First-principles data

With PBEsol+U, we obtain for Sr2HfTiO6 (space group No. 87) a volume of 13 Å³/atom.
Measurements on unstrained GaAs (F-43m) find a band gap of 1.35 eV (direct). With mBJ, we obtain for wurtzite gallium arsenide (-2% equibiaxial strain in (10-10)) a theoretical band gap of 1.3 eV.
With DFT (PBE), we obtain for Ru2Br3I3 (space group No. 38) ((100) plane strained biaxially by +1.6%, remaining dimensions unchanged) a density of states within about 0.2 eV of the Fermi level of 0.797 states/eV per atom.
With DFT (PBEsol), we obtain for Fe4Pd2PtNi (space group C2/m) a density of states within about 0.2 eV of the Fermi level of 0.659 states/eV per atom, a spin polarisation near the Fermi level of -53.15 % and a largest spin moment on one atom of 2.889 μB.
With DFT (r2SCAN), we obtain for nickel monosilicide (NiSi) (space group No. 59) a lowest optical phonon at the zone centre (negative if imaginary) of 183.7 cm⁻¹.
With PET-OMAD-S (machine-learned potential), we obtain for hcp iron (space group No. 194) (-1.5% [11-20] uniaxial strain) a lowest optical phonon at the zone centre (negative if imaginary) of 246.8 cm⁻¹.
With DFT (PBE), we obtain for NbMoS2Se2 (space group No. 156) (+1.6% equibiaxial strain in (0001)) a density of states within about 0.2 eV of the Fermi level of 0.488 states/eV per atom.
With rSCAN, we obtain for zinc-blende SiGe an energy relative to the R-3m structure of 8.14 meV/atom.
Calculations on InGaSe2 (space group No. 23) (at the lattice parameters of InGaTe2) with DFT (LDA) yield a theoretical smallest direct gap of 0.283 eV.
With PBE0@PBE, we obtain for Pb2HfSnO6 (space group Fm-3m) a theoretical smallest direct gap of 4.681 eV.
With DFT (PBEsol), we obtain for CaTaO3 (space group No. 221) a density of states within about 0.2 eV of the Fermi level of 0.227 states/eV per atom.
With PBE+D3(BJ), we obtain for BiVSe4 (space group No. 8) (under an applied pressure of 0.5 GPa) a magnetic moment of 0.0 μB/atom.
Experiment gives Ni (Fm-3m) a shear modulus of 77 GPa (annealed), a Young's modulus of 207 GPa (bulk), a C11 of 250.8 GPa (fcc, single crystal, 300 K, adiabatic), a C12 of 154.9 GPa (fcc, 298 K), a C44 of 118.5 GPa (single crystal, magnetically saturated) and a Poisson's ratio of 0.3 (fcc, 298 K). Calculations on nickel (Ni) with CHGNet 0.3.0 (machine-learned potential) yield a shear modulus (Hill average) of 68.71 GPa, a Young's modulus (Hill average) of 186.4 GPa, an elastic constant C11 of 268.5 GPa, an elastic constant C12 of 189.8 GPa, an elastic constant C44 of 99.73 GPa and a Poisson's ratio (Hill average) of 0.356.
With MACE-MPA-0 (machine-learned potential), we obtain for Li4SrN2 (space group No. 141) a volume of 14 Å³/atom.
With DFT (LDA), we obtain for LiSr2LaTi4O12 (space group No. 139) a volume of 11 Å³/atom.
Calculations on LaYTa2O8 (space group No. 3) (-0.5% [010] uniaxial strain) with DFT (PBE) yield a hole mass (harmonic mean over directions) of 2.276 m_e.
When CdTe (zincblende, F-43m) is measured, the hole mass is 0.63 m_e (300 K). With PBE+D4, we obtain for wurtzite cadmium telluride (space group No. 186) a hole mass (harmonic mean over directions) of 0.175 m_e.
With DFT (PBE), we obtain for ScCoGa5 (space group No. 123) a density of states within about 0.2 eV of the Fermi level of 0.306 states/eV per atom.
With rev-vdW-DF2, we obtain for an atomically thin sheet of molybdenum disulphide (MoS2) an ionization potential of 6.1 eV.
Measurements on unstrained Tl3AsSe3 (R3m) find a volume of 28.50 Å³/atom (diffraction). Calculations on thallium arsenic selenide (Tl3AsSe3) (space group No. 160) (+2% equibiaxial strain in (10-10)) with PET-MAD-S 1.6 (machine-learned potential) yield a volume of 31 Å³/atom.
With DFT (r2SCAN), we obtain for Hf3Cu4Ge2 (space group No. 189) (+1.2% [11-20] uniaxial strain) a mean transverse strain of -0.355 %.
With PBE0, we obtain for Lu2ScInN4 (space group No. 119) a theoretical band gap of 2.5 eV.
With GLLB-SC, we obtain for Ge2TeSe (space group No. 26) ((001) plane strained biaxially by +2.4%, remaining dimensions unchanged) a theoretical band gap of 1.3 eV.
Calculations on Ge5SiN8 (space group No. 6) (-1% [001] uniaxial strain) with DFT (PBE) yield a volume of 12 Å³/atom.
With MACE-MPA-0 (machine-learned potential), we obtain for WMoAl10 (space group P312) (+2% biaxial strain in the (0001) plane) a volume of 16 Å³/atom.
In the lab, unstrained FeSO4 (α, CrVO4 type, Cmcm) shows a density of 3.65 g/cm³ (powder, X-ray density). With DFT (PBE), we obtain for alpha-iron(II) sulfate (-1.2% [100] uniaxial strain) a lattice constant a of 5.246 Å, a lattice constant b of 8.153 Å, a lattice constant c of 6.786 Å, a density of 3.476 g/cm³, a mean distance to the nearest neighbour of 1.582 Å and a shortest distance from O to its first shell of neighbours of 1.482 Å.
Calculations on alpha-SnS (space group Pnma) (+2.4% biaxial strain in the (100) plane) with DFT (LDA) yield a lowest optical phonon at the zone centre (negative if imaginary) of 47.81 cm⁻¹.
With DFT (r2SCAN), we obtain for HfS2 (space group Fm-3m) a volume of 20 Å³/atom.
Calculations on TaNbO2S2 (space group No. 8) with PBE+D3(BJ) yield a density of states within about 0.2 eV of the Fermi level of 0.428 states/eV per atom.
With PBE+D3(BJ), we obtain for RbAgSe (space group F-43m) a theoretical band gap of 0.4 eV.
Calculations on HgCd2STe2 (space group P3m1) with Stillinger-Weber (force field) yield a shear modulus (Hill average) of 21.42 GPa, a Young's modulus (Hill average) of 55.81 GPa, an elastic constant C11 of 76.48 GPa, an elastic constant C12 of 32.24 GPa, an elastic constant C13 of 30.79 GPa and an elastic constant C33 of 84.08 GPa.
Calculations on B6AlSb7 (space group No. 8) with DFT (PBE) yield a volume of 20 Å³/atom.